Within DFT (LDA), a sheet of In3GaS4 (space group Cm) (2 layers) is found to have a calculated E_g^dir of 1.513 eV.

monoclinic Si₈GeCSn₆ (space group Cm) was studied in DFT (PBE) (remark: doubtful: the cell and its end members may not have kept one structure), where its ΔE_mix vs. Pm Si₄GeSn₃ and Pm Si₄CSn₃ equals 75.72 meV/atom.

A Te substitutional on Se (site 5 of 7) in trigonal Mo₂Nb₂SSe₇ (space group P3m1) (1 in 21) was studied in GFN1-xTB (tight binding), where its mean density of states in a window of roughly ±0.4 eV centred on E_F equals 0.527 states/eV per atom.

The (100) surface plane of orthorhombic Ag-In-Cu-Sn compound AgInCuSn (space group Pmn2₁) (4.1 Å film) was studied in DFT (LDA) (remark: doubtful: it includes the strain energy of another functional's geometry), where its surface energy σ equals 0.89 J m⁻².

trigonal InGe₁₄Si₃ (space group P31m) (middle pair) was studied in DFT (PBEsol) (remark: doubtful: the cell, or its vacuum, may be too small for this result), where its pair interaction energy (negative = attractive) equals -0.044 eV.

Within DFT (PBE), the (110) surface plane of halite (sodium chloride) (8.1 Å film) is found to have an ionization potential (IP) of 6.36 eV. In experiments on NaCl (Fm-3m), the ionisation energy is 8.54 eV (photoelectric threshold).

The (110) surface plane of cubic ruthenium germanide RuGe (space group Pm3̄m) (4.2 Å film) was studied in DFT (LDA) (remark: doubtful), where its vacuum work function equals 4.99 eV.

Within DFT (LDA), SnP (space group I4mm) is found to have a mean density of states in a window of roughly ±0.2 eV centred on E_F of 0.252 states/eV per atom and a Fermi-surface average of v_F of 13.50 10⁵ m/s.

Within DFT (r2SCAN), 1T-TaSe2 (space group P-3m1) is found to have a mean density of states in a window of roughly ±0.2 eV centred on E_F of 0.457 states/eV per atom and a Fermi-surface average of v_F of 5.884 10⁵ m/s.

A 2D sheet of 1T-hafnium disulfide (space group P3̄m1) (4 layers) was studied in DFT (LDA), where its ionization potential (IP) equals 6.35 eV.

A sheet of Bi2Te3 (space group R-3m) (1 layer) was studied in PBE+D3, where its energy of cleavage equals 0.38 J m⁻².

Within DFT (PBE), the neutral vacancy in rhombohedral Pt (platinum) (space group R3̄m) (under +2.4% of biaxial strain in the (111) plane, 27-atom cell, from the pure elements) (remark: doubtful: it includes the strain energy of another functional's geometry) is found to have a defect formation enthalpy ΔH_f of 0.63 eV. In the lab, Pt (Fm-3m) shows a vacancy formation energy of 1.4 eV (quenched-in resistivity).

A slab model of the (001) surface of NaTl (sodium thallide) (about 8 Å thick, with Rb for the outermost Na) was studied in DFT (PBEsol), where its mean density of states in a window of roughly ±0.2 eV centred on E_F equals 0.726 states/eV per atom.

Within DFT (LDA), the (101̄0) surface plane of trigonal tantalum niobium carbide TaNbC₂ (space group P3̄m1) (16.2 Å film) (remark: doubtful: it includes the strain energy of another functional's geometry) is found to have a surface energy σ of 2.37 J m⁻².

Within MACE-MPA-0 (machine-learned potential), Al2InGaO6 (space group R3) is found to have a bulk modulus B of 192 GPa.

Within DFT (PBE), hexagonal Mn-In compound Mn₃In (space group P6̄m2) (remark: doubtful) is found to have a mean density of states in a window of roughly ±0.4 eV centred on E_F of 1.220 states/eV per atom, a spin polarization near E_F of 1.17 % and a maximum local spin moment of 2.529 μB.

A neutral Ge-site vacancy in a sheet of SnGeS₄ (24-atom cell) was studied in HSE06@PBE, where its calculated gap between the highest occupied and lowest unoccupied levels equals 1.542 eV, its net magnetic moment of the simulation cell (spin only) equals 2 μB and its maximum local spin moment equals 0.314 μB.

The (100) surface plane of orthorhombic indium gallium arsenide InGa₄As₅ (space group Imm2) (4.1 Å film) was studied in DFT (PBE), where its electron affinity equals 3.71 eV.

A Sb substitutional on Pb in rhombohedral lead cadmium telluride PbCdTe₂ (space group R3̄m) (1 in 7) was studied in vdW-DF-C09, where its mean density of states in a window of roughly ±0.4 eV centred on E_F equals 0.159 states/eV per atom.

A Te substitutional on I (site 1 of 3) in monoclinic Mg₂Cs₂Br₃I₃ (space group Pm) (11.1% Te) was studied in DFT (PBEsol), where its maximum local spin moment equals 0.356 μB.

Within RPBE, a neutral Sc-site vacancy (site 2 of 2) in rhombohedral scandium indium nitride Sc₃InN₄ (space group R3̄m) (32-atom cell, from the pure elements) (remark: doubtful: it includes the strain energy of another functional's geometry) is found to have a defect formation enthalpy ΔH_f of 8.85 eV.

The (112̄0) surface plane of rhombohedral MgO₂ (magnesium peroxide) (space group R3̄m) (6.3 Å film) was studied in HSE06@PBE, where its calculated band gap E_g equals 4.42 eV. As measured, MgO2 (Pa-3) has an optical gap of 4.41 eV (nanostructure, UV-Vis absorption).

The (010) surface plane of orthorhombic hafnium vanadium silicide HfVSi₄ (space group Amm2) (3.6 Å film) was studied in DFT (PBE), where its mean NN distance equals 2.453 Å, its vertical distance between the film's topmost and bottommost nuclei equals 3.297 Å and its shortest interatomic distance equals 2.369 Å.

A neutral Ga-on-In antisite (site 2 of 2) in trigonal indium gallium aluminum nitride In₂GaAlN₄ (space group P3m1) (32-atom cell, from the pure elements) was studied in revPBE (remark: doubtful: it includes the strain energy of another functional's geometry), where its defect formation enthalpy ΔH_f equals -1.79 eV.